DFT results

Within r2SCAN meta-GGA, Li2HgSnS2Te2 [C2] (+1.8% shear strain between [010] and [001]) is found to have a strain energy of 0.630 meV per atom and a σ_shear of 0.373 GPa. In experiments on Cr (Im-3m), the volume is 11.99 Å³/atom (diffraction). Within DFT-LDA, bcc elemental chromium is found to have a volume of 10.9 Å3/atom. Within r2SCAN meta-GGA, Cr5Au3 [P4/mmm] (remark: doubtful: it relaxed to a cell whose proportions differ from the given one's by over 8%) is found to have a DOS near E_F (about ±0.2 eV) of 0.519 states/eV per atom, a spin polarisation near the Fermi level of -12.28 %, a C11 of 96.40 GPa, a C12 of 114.6 GPa, a C13 of 96.71 GPa and a C33 of 164.2 GPa. Within DFT (PBEsol), Li2HCl [R-3m] (+3% biaxial (0001) strain at constant perpendicular cell length) (remark: without LO-TO splitting) is found to have a highest Γ-point phonon frequency of 717 cm-1. Within r2SCAN meta-GGA, Mo4W5 [C2/m] (-2% biaxial strain parallel to (001)) is found to have a lattice constant a of 9.295 Å, a lattice parameter b of 4.387 Å, a unit cell dimension c of 8.229 Å, a D_calc of 15.54 g/cm3, a mean nearest-neighbour (NN) spacing of 2.683 Å and a shortest Mo–neighbor distance in the first coordination shell of 2.681 Å. Y2SnTe4 [Cm] (external pressure of 0.5 GPa) was studied in revM06, where its theoretical band-gap energy equals 2.39 eV. Within DFT-LDA, Rb4PtAs2 [R-3m] (remark: without LO-TO splitting) is found to have a highest Γ-point phonon frequency of 271 cm-1. Within r²SCAN+rVV10+SOC, CrFCl2 [Immm] (+2% biaxial strain parallel to (001)) is found to have a magnetization M of 0.75 μ_B/atom. Within PET-MAD-S 1.6 (machine-learned potential), TaV2C2 [R-3m] (-0.8% biaxial strain parallel to (11-20)) is found to have a strain energy of 2.291 meV per atom and an average in-plane stress (tensile positive) of -4.344 GPa. In the lab, Fe0.25Pt0.75 (alloy, Fm-3m) at ambient pressure shows a saturation moment per atom of 0.94 μB (4.2 K, magnetization). L12 FePt3 (external pressure of 2.5 GPa) was studied in MVS (remark: not the ground state), where its magnetization M equals 1.27 μ_B/atom. RuZr2N [Immm] was studied in WC, where its theoretical band-gap energy equals 0.00 eV. In the lab, SrHfO3 (Pnma) shows a band gap of 6.1 eV (film, spectroscopic ellipsometry). tetragonal strontium hafnium oxide [I4/mcm] was studied in r²SCANh, where its theoretical minimum direct band gap equals 5.549 eV. Within r²SCAN+SOC, Pd5AuSn3 [P63/mcm] (external pressure of 7.5 GPa) is found to have a volume of 16.4 Å3/atom. Al2W5 [R-3m] was studied in PET-MAD-S 1.6 (machine-learned potential), where its E_form equals 0.07 eV/atom. TaPd2Ni [I4/mmm] was studied in HSE06 hybrid DFT, where its DOS near E_F (about ±0.2 eV) equals 0.283 states/eV per atom, its average Fermi velocity equals 6.391 10⁵ m/s, its G_VRH equals 100.2 GPa, its Hill-averaged Young's modulus equals 263.1 GPa, its C11 equals 318.5 GPa and its C12 equals 208.2 GPa. Lu3NiGa2Al3 [P-62m] was studied in r2SCAN meta-GGA, where its volume equals 18.3 Å3/atom. MgHg3TeSe3 [Cm] was studied in vdW-DF-cx (remark: doubtful: it includes the strain energy of another functional's geometry), where its E_form equals -0.44 eV/atom. Within HSE06+D3, C5H5Cl3Hf [P21/m] (at 1.5 GPa) is found to have a lattice constant a of 6.336 Å, a lattice parameter b of 10.35 Å, a unit cell dimension c of 6.545 Å, a D_calc of 3.011 g/cm3, a mean nearest-neighbour (NN) spacing of 1.435 Å and a mean bond length between the Hf site and its 8 nearest neighbours of 2.399 Å. Within SCAN, BeCd2SSe2 [Cm] is found to have a CBM effective mass of 0.16 mₑ. Within r2SCAN meta-GGA, YPd2Al [P63/mmc] (+2% biaxial strain parallel to (0001)) is found to have a DOS near E_F (about ±0.2 eV) of 0.544 states/eV per atom and an average in-plane stress (tensile positive) of 3.700 GPa. In experiments on TaNO (P21/c) at ambient pressure, the optical gap is 2.4 eV (at an unstated temperature, by diffuse reflectance). Within HSE06 hybrid DFT, beta-TaNO [P21/c] (at 10 GPa) is found to have a theoretical band-gap energy of 3.14 eV. Y4Co2InGa3 [Cm] was studied in DFT (PBEsol), where its volume equals 20.4 Å3/atom. Ti2NiCd5 [I4/mmm] was studied in DFT (PBEsol) (remark: without LO-TO splitting), where its highest Γ-point phonon frequency equals 245 cm-1. Within MACE-MPA-0 (machine-learned potential), AlCu5 [P2/m] is found to have a G_VRH of 42.96 GPa, a Hill-averaged Young's modulus of 115.9 GPa, a ν_H of 0.349, a polycrystalline longitudinal sound velocity of 4.906 km s⁻¹, a transverse acoustic velocity v_T in polycrystalline form of 2.361 km s⁻¹ and a Debye temperature from elastic constants of 341.6 K.